When Ge$_2$ZrTiO$_8$ (Cmm2, #35) (lattice parameters set to Hf$_2$ZrTiO$_8$ values) is calculated with DFT-r2SCAN, the calculated E$_g$ (direct) is 2.029 eV.

When Ge$_4$Te$_4$SSe$_3$ (Cm, #8) is calculated with rVV10, the ΔH$_f$ is -0.06 eV per atom.

We ran DFT-PBEsol on low cristobalite (silica) (-0.5% (001) biaxial strain) (remark: without LO-TO splitting) and found that its ω$_{max}$(Γ) is 1182 cm⁻¹. In experiments on unstrained SiO2 (P41212), the highest zone-centre phonon is 1196 cm⁻¹ (powder, infrared spectroscopy).

We ran DFT-r2SCAN on Cd$_2$Pb$_2$BiAs$_3$ (C2, #5) and found that its DOS within ~0.2 eV of E$_F$ is 0.067 states/eV per atom.

We ran PBEsol+DMFT on Pd$_2$RhAl (P4/mmm, #123) and found that its highest long-lived on-site d-electron moment in the paramagnetic (PM) phase is 0.159 Bohr magnetons, its maximum short-time (τ = 0) d-shell moment is 1.194 Bohr magnetons and its quasiparticle mass renormalisation is 1.181.

We ran MS2 on Ca2AlSi3 (Imm2) (remark: doubtful: it includes the strain energy of another functional's geometry) and found that its ΔH$_f$ is -0.32 eV per atom.

When RhPt$_5$ (Cmmm, #65) is calculated with DFT-HSE06, the minimum optical phonon frequency ω$_{min}$ at the Γ point (imaginary modes negative) is 98.09 cm⁻¹.

When BaSr$_2$CaPt (P4/mmm, #123) is calculated with DFT-r2SCAN, the electrical resistivity at 300 K is 28.1 μΩ cm.

When Cd4Zn2Se5Te (P3m1) (at 0.5 GPa) is calculated with DFT-r2SCAN (remark: without LO-TO splitting), the ω$_{max}$(Γ) is 225 cm⁻¹.

We ran r2SCAN+rVV10 on HfPd$_2$O$_6$ (P$\bar{3}$1m, #162) and found that its volume per atom is 11.1 Å^3/atom.

We ran DFT (LDA) on Y$_2$CuZnAs$_2$O$_2$ (P$\bar{4}$m2, #115) and found that its volume per atom is 15.8 Å^3/atom.

We ran DFT (LDA) on Ca$_2$TiGeO$_6$ (Fm$\bar{3}$m, #225) and found that its C$_{44}$ is 114.7 GPa, its ν$_H$ is 0.259, its longitudinal sound speed in the polycrystalline material is 9.039 km/s, its aggregate shear-wave velocity V$_S$ is 5.153 km/s and its Debye temperature from elastic constants is 773.9 K.

When PbTe (lead telluride) (P6$_3$/mmc, #194) (+0.8% uniaxial deformation along [11$\bar{2}$0]) is calculated with PBEsol0, the volume per atom is 33.9 Å^3/atom. In experiments on unstrained PbTe (Fm-3m), the volume is 33.36 Å³/atom (120 K, diffraction).

When Ti$_3$TaC (Pm$\bar{3}$m, #221) is calculated with TM, the volume per atom is 14.9 Å^3/atom.

We ran DFT (LDA) on Ba$_4$N$_2$HBr (R$\bar{3}$m, #166) and found that its volume per atom is 24.7 Å^3/atom.

When In3AlAs2Sb2 (Cmm2) (+0.5% uniaxial strain along [010]) is calculated with BEEF-vdW, the volume per atom is 32.0 Å^3/atom.

We ran r2SCAN+SOC on ordered Nb$_{2.5}$Ta$_{0.5}$Sn (P$\bar{4}$m2, #115) and found that its ΔH$_f$ is -0.21 eV per atom.

We ran DFT-r2SCAN on CuNi$_2$InSb (P3m1, #156) and found that its DOS within ~0.2 eV of E$_F$ is 0.343 states/eV per atom, its orientationally averaged unscreened plasma frequency is 5.064 eV, its unscreened plasma energy in the basal plane is 5.683 eV, its c-axis Drude plasma frequency is 3.513 eV, its directionally averaged resistivity–mean free path product is 13.39 10⁻¹⁶ Ω m² and its ab-plane ρ × λ is 11.12 10⁻¹⁶ Ω m².

When K4Na2Li2Te3Se (Fmm2) is calculated with DFT-PBEsol (remark: doubtful), the directionally averaged hole effective mass (harmonic mean) is 0.688 m_e.

We ran r2SCAN+rVV10 on PtSBr$_2$ (P2$_1$/m, #11) (+2% (100) biaxial strain) and found that its volume per atom is 25.1 Å^3/atom.

We ran SevenNet-l3i5 (machine-learned potential) on Hf$_5$Cd (P4/mmm, #123) and found that its ΔH$_f$ is -0.04 eV per atom.

We ran MACE-MPA-0 (machine-learned potential) on Pb$_3$CdSn$_2$Se$_6$ (Amm2, #38) and found that its volume per atom is 28.5 Å^3/atom.

We ran Hartree-Fock on ordered Hg$_{0.8}$Zn$_{0.2}$S (I$\bar{4}$m2, #119) (+1% uniaxial deformation along [100]) and found that its strain energy per atom is 0.524 meV atom⁻¹ and its σ (uniaxial, tension positive) is 0.633 GPa.

We ran DFT-r2SCAN on BiSe$_2$ (bismuth diselenide) (Ibam, #72) and found that its volume per atom is 28.2 Å^3/atom.

We ran DFT-HSE06 on BaZnAsF (P4/nmm) and found that its calculated bandgap energy is 1.02 eV.

When RuIn$_3$ (P4$_2$/mnm, #136) (+2.4% (110) biaxial strain) is calculated with DFT-r2SCAN, the a is 7.054 Å, the unit-cell edge length c is 7.473 Å, the crystal density is 7.963 g/cc, the average nearest-neighbour interatomic distance is 2.693 Å, the shortest In–neighbor distance in the first coordination shell is 2.624 Å and the longest In bond length in the first coordination shell is 2.821 Å. As measured, unstrained RuIn3 (P42/mnm) has a = 7.003, c = 7.247 Å (diffraction).

When AgGa3As2Se2 (P-4m2) is calculated with DFT-r2SCAN (remark: without LO-TO splitting), the ω$_{max}$(Γ) is 278 cm⁻¹.

When BiFrN₂ (No. 227) is calculated with LDA+SOC, the volume per atom is 26.4 Å^3/atom.

We ran PBEsol+DMFT on ordered Zr$_{0.5}$Ti$_{0.5}$N (C2/m, #12) and found that its highest long-lived on-site d-electron moment in the paramagnetic (PM) phase is 0.145 Bohr magnetons, its maximum short-time (τ = 0) d-shell moment is 1.451 Bohr magnetons and its quasiparticle mass renormalisation is 1.194.

When NaLa$_2$TaO$_6$ (P2$_1$/c, #14) is calculated with BEEF-vdW (remark: doubtful: it includes the strain energy of another functional's geometry), the ΔH$_f$ is -3.16 eV per atom.

When Nb$_2$W (I4/mmm, #139) is calculated with HISS, the DOS within ~0.2 eV of E$_F$ is 0.848 states/eV per atom and the Fermi-surface average of v$_F$ is 5.727 10⁵ m/s.

When MgLaSn (I4/mmm, #139) is calculated with DFT-r2SCAN, the volume per atom is 29.0 Å^3/atom.